monoclinic Sn4Ge2S3Te3 [P2/m, no. 10] was studied in DFT-PBEsol, where its formation energy per atom equals -0.21 eV per atom.
tetragonal Ti5W4Ir [P4/mmm, no. 123] was studied in DFT (LDA), where its density of states within about 0.2 eV of the Fermi energy equals 1.220 states/eV per atom.
cubic LiTaPtZn [F-43m, no. 216] was studied in N12, where its compression modulus equals 168 GPa.
orthorhombic cobalt tetraborate [Cmcm, no. 63] (ferromagnetic) was studied in DFT-r2SCAN, where its formation energy per atom equals -2.36 eV per atom.
rhombohedral LuAlB2O6 [R-3, no. 148] (under biaxial strain of +0.8% in the (0001) plane) was studied in DFT-PBEsol, where its volume equals 9.6 Å3/atom.
Within DFT (LDA), hexagonal KVSe2 [P63/mmc, no. 194] (fixed KNbSe2 cell) is found to have a compression modulus of 48 GPa.
monoclinic Cs2Rb2AgAuP2 [C2, no. 5] (strained +1.2% in shear between [010] and [100]) was studied in DFT-HSE06, where its mean nearest-neighbour (NN) spacing equals 3.001 Å, its d_min(P–first shell) equals 2.406 Å and its longest P bond length in the first coordination shell equals 2.452 Å.
In experiments on ZrSi (Cmcm), a = 3.752, b = 9.9, c = 3.749 Å (powder, Debye-Scherrer X-ray diffraction, on the paper's own axes). In experiments on unstrained ZrSi (B27 orthorhombic, Pnma), the density is 5.56 g/cm³. β-zirconium monosilicide [Cmcm, no. 63] (uniaxial [100] strain of +2.25%) was studied in DFT-r2SCAN, where its lattice parameter along the a axis equals 3.859 Å, its lattice parameter b equals 9.922 Å, its unit cell dimension c equals 3.720 Å, its theoretical density equals 5.564 g cm⁻³, its mean nearest-neighbour (NN) spacing equals 2.587 Å and its d_min(Si–first shell) equals 2.431 Å.
As measured, unstrained ZrMo2O8 (C2/c) has a volume of 13.00 Å³/atom (diffraction). Within rev-vdW-DF2, monoclinic zirconium molybdate [C2/m, no. 12] (uniaxial [001] strain of +0.8%) is found to have a volume of 15.2 Å3/atom.
Within DFT-r2SCAN, monoclinic MgCu2SiS2TeSe [Cc, no. 9] is found to have a lattice parameter along the a axis of 10.84 Å, a lattice parameter b of 7.881 Å, a unit cell dimension c of 8.161 Å, a theoretical density of 4.290 g cm⁻³, a mean nearest-neighbour (NN) spacing of 2.312 Å and a β (conventional cell) of 90.40 °.
Within MACE-MPA-0 (machine-learned potential), orthorhombic PtPd2Al [Fmmm, no. 69] (uniaxial [100] strain of +1%) is found to have a volume of 15.2 Å3/atom.
cubic Ni7Si [Fm-3m, no. 225] (uniaxial [111] strain of +1.2%) was studied in SOGGA, where its volume equals 10.3 Å3/atom.